Computed values

Calculations on Ti3IrN (Imma) with DFT (r2SCAN) yield an energy of formation of -1.31 eV/atom.

Calculations on K4OBr2 (I4/mmm) with r2SCAN+rVV10 yield a calculated band gap of 1.31 eV.

With hybrid DFT (HSE06), we obtain for CaPb2TeO6 (R-3) a calculated least direct gap of 4.29 eV.

With r2SCAN+rVV10, we obtain for Sr2SeBr2 (P-3m1) a density of 4.08 g/cm³, an energy above competing phases of 38 meV/atom and a cohesive energy of 4.28 eV/atom.

With r2SCAN, without spin-orbit coupling, over all directions, we obtain for thallium tantalum selenide (I-43m) a mean electron mass of 1.00 m_e.

With G0W0@r2SCAN, before the exciton, we obtain for zircon-type lutetium phosphate a calculated band gap by G0W0, before the exciton of 9.23 eV.

Calculations on Ba9Ca17SnO27 (P3m1) (spin-restricted) with r2SCAN0 yield a volume of 16.0 Å³/atom.

Calculations on the (411) Nd3Au3Sb4 surface (I-43d) with r2SCAN+rVV10 yield a surface energy of 1.19 J/m2.

Calculations on the (001) CsGaP surface (C2/m) with r2SCAN+rVV10 yield a surface energy of 0.12 J/m2.

Calculations on AgCd2InS4 (Cm) with HSE06 with spin-orbit coupling where it matters, at 300 K yield a density-of-states mass of the holes in HSE06 of 1.97 mₑ.

Calculations on Hf8C3N4 (C2/m) with DFT (r2SCAN) yield a bulk modulus of 246 GPa.

Calculations on Ba2GeSe4 (P21/m) with r2SCAN+rVV10 yield a net moment of 0.00 μB/atom.

Calculations on the (10-10) surface of Sc3Sn (P63/mmc) with DFT (r2SCAN) yield a work function of 3.73 eV.

With HSE06 with spin-orbit coupling, we obtain for BaSnTeO6 (P312) a calculated band gap of 4.56 eV.

Calculations on the (20-21) CaCu5-type YFe5 surface with DFT (r2SCAN) yield a surface energy of 2.04 J/m2.

When K3AgSn3Se8 (P4/nbm) is measured, the band gap is 1.8 eV. Calculations on K3AgSn3Se8 (P4/nbm) with hybrid DFT (HSE06) yield a calculated least direct gap of 2.09 eV and a calculated band gap with spin-orbit coupling of 1.99 eV.